Computed values

Ca2TiNbO6 [P21/c] by r2SCAN+rVV10 → volume 11.6 Å3/atom
orthorhombic EuTa2WS6 [Amm2] by r2SCAN → volume 20.9 Å3/atom
GaHf5N8 [F-43m] by PBEsol → volume 12.7 Å3/atom
cubic Na6O(PO4)Cl [F-43m] by r2SCAN+rVV10 → volume 15.5 Å3/atom
triclinic Tl3MnO3 [P-1] by r2SCAN+U → volume 21.1 Å3/atom
cubic neodymium oxyfluoride [F-43m] by r2SCAN+rVV10 → volume 14.7 Å3/atom; vs observed: NdOF (R-3m): volume = 14.74 Å³/atom (diffraction)
tetragonal Nb4SiBi2 [I4/mcm] by r2SCAN+rVV10 → volume 19.8 Å3/atom
Ti4Os3 [R-3] by r2SCAN → volume 14.9 Å3/atom
monoclinic Cs2TlInSb2 [C2/c] by r2SCAN+rVV10 → volume 40.2 Å3/atom
rhombohedral LuHf3NiRh3Bi4 [R3m] by r2SCAN+rVV10 → volume 21.4 Å3/atom
rhombohedral Bi5Sb3S12 [R3] by r2SCAN+rVV10 → volume 28.8 Å3/atom
trigonal Cs3Li2ScF8 [P-3m1] by r2SCAN → volume 17.9 Å3/atom
hexagonal Hf3AlB8 [P6/mmm] by r2SCAN → volume 9.6 Å3/atom
rhombohedral Ta3C2H [R3m] by r2SCAN → volume 10.9 Å3/atom
rhombohedral zirconium diselenide [R-3m] by r2SCAN+D4 → volume 26.8 Å3/atom
cubic Pa3Rh3Sb4 [I-43d] by r2SCAN → volume 22.2 Å3/atom